First-principles data

According to BLYP, an iodine-on-sulfur substitution in indium monosulfide (InS) (Pnnm) (1 in 16) has a calculated widest band gap in the vicinity of the Fermi level of 0.900 eV and a calculated gap between the highest occupied and lowest unoccupied levels of 0.000 eV. When undoped InS (orthorhombic, Pnnm) is measured, the band gap is 1.9 eV.
According to HISS, the (001) surface of Pd6Al5 (Immm) (19.3 Å film) has an average DOS within approximately ±0.2 eV of the Fermi level of 0.300 states/eV per atom.
According to DFT-r2SCAN, the InCuO3(11-20) surface (R3m) (8.5 Å film) (remark: doubtful: the cells may differ in a second way, such as a distortion that only some of them made, so their differences needn't come from the stated change) has an electron affinity of 5.66 eV.
At the SevenNet-l3i5 (machine-learned potential) level, CuNiBa6 (P-31c) shows a mean atomic volume of 52.3 Å3/atom.
According to DFT-PBEsol, the Al5TaTi4(110) surface (P4/mmm) (5.9 Å film) has an E_surf of 1.95 J m⁻².
At the DFT-HSE06 level, a zinc-on-indium substitution in In3Au2PtSc3 (P31m) (1 in 9) shows an average DOS within approximately ±0.4 eV of the Fermi level of 0.381 states/eV per atom.
At the DFT-HSE06 level, the Pt2RhMg3(10-10) surface (P-3m1) (3.8 Å film) (remark: doubtful) shows an average DOS within approximately ±0.2 eV of the Fermi level of 0.361 states/eV per atom.
According to DFT-r2SCAN, Zn substituting for Tl (site 1 of 2) in KNaTl2O2 (Cm) (1 in 12) has a substitution energy E_sub of 0.45 eV.
At the PET-OMAD-S (machine-learned potential) level, Mg3CaBa4Ge4 (Pm) shows a formation energy per atom of -0.54 eV atom⁻¹.
At the DFT-HSE06 level, the (110) surface of Nb4VC5 (C2/m) (5.9 Å film) (remark: doubtful: it includes the strain energy of another functional's geometry) shows an E_surf of 3.26 J m⁻².
At the MACE-MPA-0 (machine-learned potential) level, Al2GeO5 (Cmcm) shows a formation energy per atom of -2.64 eV atom⁻¹.
At the DFT-r2SCAN level, RuCoNi2Si8 (Fmmm) shows a cell length a of 7.662 Å, a b-axis lattice constant of 7.675 Å and a lattice parameter c of 10.84 Å.
According to DFT-PBEsol, a (11-20) surface slab of Ni3GeSi (about 8 Å thick (on the ordered crystal's own axes), with Ti for the outermost Ge) has a work function of 4.87 eV.
According to MACE-MPA-0 (machine-learned potential), a neutral O vacancy (site 1 of 4) in In3GeO6 (Cmc21) (40-atom cell, from the pure elements) (remark: doubtful) has an energy of formation of 2.43 eV.
According to r²SCAN+D3(BJ)-ATM, silver thiogallate (AgGaS2) (Pna21) has a calculated electronic band gap of 1.75 eV. Experimentally, AgGaS2 (Pna21) has a band gap of 2.7 eV (nanostructure, 295 K, optical absorption).
At the HISS level, a tellurium-on-selenium substitution (site 2 of 4) in TaHf2TiSe8 (P2/m) (1 in 16) shows an average DOS within approximately ±0.4 eV of the Fermi level of 0.247 states/eV per atom.